Simulation summary

Q: What does HSE06 hybrid DFT give for orthorhombic LaGaO3 (space group Pnma) (+4.5% shear strain between [001] and [010])?
A: The min. optical phonon freq. at Γ (imag. as negative) is 74.06 1/cm.

Q: What does r2SCAN meta-GGA give for Sc9Hf2Zr (space group Immm) (-2.25% uniaxial strain along [010], other dimensions held)?
A: The mean distance to the closest neighbouring atom is 3.182 Å, the minimum first-shell distance around Hf is 3.187 Å and the maximum first-shell Hf–neighbour separation r_max is 3.257 Å.

Task: estimate the GGA-PBEsol result for delafossite CuScO2 (space group R-3m).
Answer: calculated density 4.569 g/cm^3, mean distance to the closest neighbouring atom 1.982 Å, cell parameter a 3.176 Å, lattice parameter c 17.54 Å and avg. NN distance at the Cu site (6 neighbors) 2.076 Å
Experimentally, it has a = 3.22, c = 17.1 Å (3-layer polytype, powder).

Q: What does r2SCAN meta-GGA give for In3Ga2N4As (space group R3m)?
A: The computed electronic band gap is 0.00 eV.

Q: What does GGA-PBEsol give for Ta2WReP4 (space group P-6m2)?
A: The C33 is 489.0 GPa, the C44 is 195.0 GPa, the Poisson's ratio (Hill) is 0.268, the longitudinal sound velocity vl (polycrystalline) is 5.836 km s⁻¹, the S-wave velocity of the polycrystalline material is 3.286 km s⁻¹ and the elastic Debye temperature θD is 444.4 K.

Task: estimate the rev-vdW-DF2 result for TaIrSn (space group F-43m).
Answer: direction-averaged hole mass mh (harmonic mean) 0.714 m_e

Q: What does GGA-PBEsol give for Fe2PtPd (space group P4/mmm) (+1.6% biaxial strain in the (001) plane)?
A: The min. optical phonon freq. at Γ (imag. as negative) is 112.2 1/cm.

Task: estimate the r2SCAN meta-GGA result for ordered In0.8Ga0.2P (space group I-4).
Answer: cell parameter a 9.187 Å, lattice parameter c 5.817 Å, calculated density 4.626 g/cm^3 and mean distance to the closest neighbouring atom 2.462 Å

Task: estimate the HSE06 hybrid DFT result for RhSc3S6 (space group R-3).
Answer: mean atomic volume 19.7 Å³ per atom

Q: What does HSE06 hybrid DFT give for BaSiN2 (space group I-42d) (+0.8% biaxial strain in the (110) plane)?
A: The min. optical phonon freq. at Γ (imag. as negative) is 76.64 1/cm.

Task: estimate the r2SCAN meta-GGA result for Rb2SiF2Cl4 (space group C2/m).
Answer: cell parameter a 11.53 Å, b lattice parameter 6.982 Å, lattice parameter c 6.965 Å, calculated density 2.793 g/cm^3, mean distance to the closest neighbouring atom 2.241 Å and conventional unit cell angle β 126.5 deg

Q: What does WC give for CaHfPt2 (space group P4/mmm) (on the lattice of CaHfNi2)?
A: The density of states N(E) averaged over approximately EF ± 0.2 eV is 0.490 states/eV per atom and the Fermi velocity averaged over the Fermi surface is 6.409 10⁵ m/s.

Task: estimate the PET-OMAD-S (machine-learned potential) result for ordered Ti3ZnAl0.5In1.5 (space group I4mm).
Answer: min. optical phonon freq. at Γ (imag. as negative) 89.11 1/cm

Task: estimate the optB88-vdW result for TiGeO4 (space group I-4m2) (-3.6% biaxial strain in the (110) plane) (remark: doubtful: the cell isn't fully relaxed).
Answer: strain-induced change in total energy 22.72 meV atom⁻¹ and direction-averaged in-plane stress σip (positive for tension) -9.161 GPa

Task: estimate the r2SCAN meta-GGA result for Ba2SrCa7Zn2 (space group I4mm) (on the lattice of Ba2SrCa7Mg2) (remark: without LO-TO splitting).
Answer: highest-frequency Γ mode without LO–TO splitting 173 1/cm

Q: What does MACE-MPA-0 (machine-learned potential) give for Zr2Pt3Al (space group R-3m)?
A: The mean atomic volume is 17.2 Å³ per atom.